crystal	space group	measured	method	volume [Å³/atom]
LiMgBO3	C2/c	-	r2SCAN meta-GGA	9.4
KSbB2O6	Cc, monoclinic	volume = 12.15 Å³/atom (293 K, diffraction)	HSE06 hybrid DFT	12.5
TlReO4	I41/amd	TlReO4 (P21/c): volume = 18.22 Å³/atom (diffraction)	r2SCAN meta-GGA	19.1
Ni2Zr3Ta2O13	Cm, monoclinic	-	GGA-PBE	13.4
Li4V3O8	P4332	-	r²SCAN+U	9.3
Li4Zn2Si3	I-4, tetragonal	-	r2SCAN meta-GGA	14.5
Ba3Au2H8	I4/mmm, tetragonal	-	r2SCAN meta-GGA	14.9
SbAsTe3	R3m, rhombohedral	-	r²SCAN+D4	30.7
UO2Cl	Pmma, orthorhombic	-	r²SCAN+rVV10	20.7
MnFe2O6	P312	-	r2SCAN meta-GGA	9.3
Ba2CuZrO5	P4/mmm, tetragonal	-	GGA-PBEsol	14.8
InAlP2	P1, triclinic	-	r²SCANh	22.8
Na3PO4	P-42_1c, tetragonal	-	r2SCAN meta-GGA	12.0
LiZrSb	P4/nmm, tetragonal	-	r2SCAN meta-GGA	24.2
Tl2Cu2HfSe4	P4_2/mcm, tetragonal	-	r²SCAN+rVV10	24.8
Ca2Sc2CSb2	I4/mmm, tetragonal	-	r²SCAN+rVV10	23.2
Cs3ThCl7	R-3m, rhombohedral	-	r²SCAN+rVV10	38.6
Na2Cr3As3	Pm, monoclinic	-	r2SCAN meta-GGA	20.4
K3VO3(OH)	P21/m	-	r²SCAN+U+rVV10	15.0
Li2CuHfO4	Imm2, orthorhombic	-	r2SCAN meta-GGA	9.8
VReCl6	R3	-	r²SCAN+rVV10	22.3
Cu2OCl2	Fddd	volume = 17.32 Å³/atom (293 K, diffraction)	r2SCAN meta-GGA	17.8
CuHgSeI	Pna2_1, orthorhombic	-	HSE06+D3	26.9
ScNi2Ge	P6_3/mmc, hexagonal	-	r2SCAN meta-GGA	14.1